DFT results

PET-MAD-S 1.6+D3(BJ) (machine-learned potential) gives a free-standing 2D crystal of FeOCl-type HfNCl (1 layer thick) a cleavage energy of 0.22 J/m^2.
PBEsol predicts that a neutral Ag-on-Au antisite in AuAgIn (space group F-43m) (24-atom cell, from the pure elements) has a defect formation energy of 0.54 eV.
LDA predicts that MoVTe4 (space group Pmma) (remark: doubtful: it includes the strain energy of another functional's geometry) has a formation energy of -0.23 eV per atom.
rev-vdW-DF2 gives a free-standing 2D crystal of WSeTe (space group No. 164) (1 layer thick) (remark: doubtful) a VBM depth below vacuum of 4.81 eV.
r2SCAN+rVV10 gives a neutral Ti vacancy (site 6 of 7) in HfTi7Si8 (space group Pm) (32-atom cell, from the pure elements) (remark: doubtful: it includes the strain energy of another functional's geometry) a defect formation energy of 3.61 eV.
PBE predicts that the (010) surface of Ge2STe (space group Cm) (4.0 Å film) has a VBM depth below vacuum of 5.00 eV.
rev-vdW-DF2 gives a free-standing 2D crystal of PbC2O4 (space group No. 2) (N = 2 layers) a theoretical minimum direct energy gap of 2.861 eV.
PBEsol predicts that InSc2YN4 (space group No. 10) has a compression modulus of 190 GPa.
vdW-DF-cx gives the (100) surface plane of IrO2 (space group No. 136) (4.5-Å-thick slab) a work function Φ of 6.07 eV.
PBE predicts that ZrTiCrN3 (space group No. 44) has an a of 3.075 angstrom, a length of lattice vector b of 4.396 angstrom, a c of 9.156 angstrom, a ρ of 6.256 g/cm3, a mean NN distance of 2.111 angstrom and a minimum nearest-neighbour distance of 2.071 angstrom.
r2SCAN predicts that Mg3CdS4 (space group Pm-3m) has an average volume per atom of 18.4 A^3/atom.
HSEsol gives the (111) surface plane of diamond cubic Si (hydrogen-terminated film, 9.4 Å thick) a VBM depth below vacuum of 5.24 eV.
PET-OMat-S (machine-learned potential) gives a neutral germanium vacancy defect (site 1 of 4) in ordered Si0.5Ge0.5 (space group No. 160) (in the germanium-rich limit, using a cell of 32 atoms) a defect formation energy of 3.23 eV.
LAK predicts that Co2PdPtSi2Ge2 (space group No. 6) has a DOS near EF (about ±0.4 eV) of 0.246 states/eV per atom.
MACE-MPA-0 (machine-learned potential) predicts that a neutral manganese vacancy defect in Au2Mn (space group No. 139) (in the manganese-rich limit, using a cell of 27 atoms) has a defect formation energy of 1.06 eV.
PBE+D3(BJ) predicts that alpha-Si3N4 (space group P31c) (remark: doubtful: it includes the strain energy of another functional's geometry) has a formation energy of -1.21 eV per atom. Measurements on it find a formation enthalpy of -828.7 kJ/mol, or -1.227 eV/atom (powder, 298.15 K, fluorine combustion calorimetry).